Computed values

Q: What does revTPSS give for Ta2VN3 [Ima2]?
A: The theoretical band gap is 0.00 eV.

Q: What does PBEsol give for trigonal TaNbV<sub>2</sub>C<sub>2</sub> [P3m1]?
A: The elastic constant C33 is 449.6 GPa, the elastic constant C44 is 56.19 GPa, the Drude plasma energy (mean over directions) is 2.559 eV, the Drude plasma energy (in the basal plane) is 2.547 eV, the Drude plasma energy (along c) is 2.584 eV and the resistivity times mean free path, ρλ (mean over directions) is 26.56 10⁻¹⁶ Ω m².

Q: What does PBEsol give for SrMg2InAl [I4mm]?
A: The density of states within about 0.2 eV of the Fermi level is 0.551 states/eV per atom, the shear modulus (Hill average) is 11.42 GPa, the Young's modulus (Hill average) is 31.28 GPa, the elastic constant C11 is 41.99 GPa, the elastic constant C12 is 40.93 GPa and the elastic constant C13 is 33.00 GPa.

Task: estimate the r2SCAN result for CaNi2AgZn2 [P-3m1].
Answer: density of states within about 0.2 eV of the Fermi level 0.472 states/eV per atom

Task: estimate the PET-OMAD-S (machine-learned potential) result for tetragonal ScIrZn<sub>2</sub> [I4/mmm].
Answer: formation energy -0.57 eV per atom

Q: What does HSE06+D3(BJ) give for cubic CTe<sub>2</sub> [Pa-3] (under 1.5 GPa pressure)?
A: The volume is 28.9 Å³ per atom.

Task: estimate the HSE06 result for Ba2BrIO [C2/m, No. 12].
Answer: theoretical smallest direct gap 4.694 eV

Task: estimate the r2SCAN+rVV10 result for orthorhombic Cd<sub>3</sub>MoN<sub>4</sub> [Pmn2<sub>1</sub>].
Answer: theoretical smallest direct gap 1.703 eV

Task: estimate the PBEsol+D3(BJ) result for tetragonal BeCu<sub>2</sub>GeS<sub>4</sub> [I-42m] (remark: doubtful: it includes the strain energy of another functional's geometry).
Answer: formation energy -0.58 eV per atom

Task: estimate the PBEsol result for rhombohedral CsErS<sub>2</sub> [R-3m] (+2.4% (0001) biaxial strain, out-of-plane dimension fixed) (remark: without LO-TO splitting).
Answer: highest zone-center phonon frequency 245 cm⁻¹

Task: estimate the r2SCAN result for Zn4SSe3 [Cm] (-1.5% biaxial strain in the (001) plane) (remark: without LO-TO splitting).
Answer: highest zone-center phonon frequency 310 cm⁻¹

Q: What does HISS give for trigonal La<sub>3</sub>SeS<sub>2</sub> [P-3m1]?
A: The theoretical band gap is 0.00 eV.

Task: estimate the LDA result for trigonal Al<sub>6</sub>P<sub>3</sub>AsSb<sub>2</sub> [P3m1] (remark: doubtful: it includes the strain energy of another functional's geometry).
Answer: formation energy -0.36 eV per atom

Q: What does HSE06 give for CrCu8 [I4/mmm]?
A: The formation energy is 0.05 eV per atom.

Task: estimate the HSE06 result for K3O4Cl [I4/mmm].
Answer: density of states within about 0.2 eV of the Fermi level 1.154 states/eV per atom

Task: estimate the r2SCAN result for hexagonal GdIr<sub>3</sub>Pt<sub>2</sub> [P6/mmm].
Answer: transverse speed of sound in a polycrystal 2.404 km/s and elastic Debye temperature 307.8 K

Q: What does optB88-vdW give for rhombohedral Pd<sub>3</sub>TeSe<sub>5</sub> [R3]?
A: The theoretical band gap is 0.00 eV.

Task: estimate the RPA@r2SCAN result for trigonal CaInP [P3m1].
Answer: formation energy -0.73 eV per atom

Q: What does PET-OMat-S+D3(BJ) (machine-learned potential) give for rhombohedral NaSnSb [R3m]?
A: The elastic constant C44 is 13.58 GPa, the Poisson's ratio (Hill average) is 0.267, the longitudinal speed of sound in a polycrystal is 3.092 km/s, the transverse speed of sound in a polycrystal is 1.744 km/s and the elastic Debye temperature is 185.0 K.

Q: What does r2SCAN give for orthorhombic SeO<sub>2</sub> [Ima2] (remark: doubtful: it relaxed to a cell whose proportions differ from the given one's by over 8%)?
A: The volume is 17.1 Å³ per atom.
When SeO2 (P42/mbc) is measured, the volume is 14.65 Å³/atom (173 K, diffraction).

Task: estimate the BEEF-vdW result for orthorhombic Pb<sub>3</sub>CaTe<sub>4</sub> [Cmmm] (remark: doubtful).
Answer: mean electron effective mass 0.15 electron masses

Q: What does HSE06 give for orthorhombic La<sub>3</sub>Y<sub>3</sub>In<sub>3</sub>Mg<sub>2</sub>Al [Imm2]?
A: The density of states within about 0.4 eV of the Fermi level is 0.478 states/eV per atom.

Task: estimate the SevenNet-0 (machine-learned potential) result for TiTa2Sb [P42/mmc].
Answer: elastic constant C44 67.89 GPa, Poisson's ratio (Hill average) 0.344, longitudinal speed of sound in a polycrystal 4.801 km/s, transverse speed of sound in a polycrystal 2.344 km/s and elastic Debye temperature 296.7 K

Q: What does WC give for NaAg2InCl6 [R3] (-3% biaxial strain in the (0001) plane)?
A: The energy relative to the unstrained cell is 6.077 meV/atom and the mean in-plane stress, positive in tension is -1.296 GPa.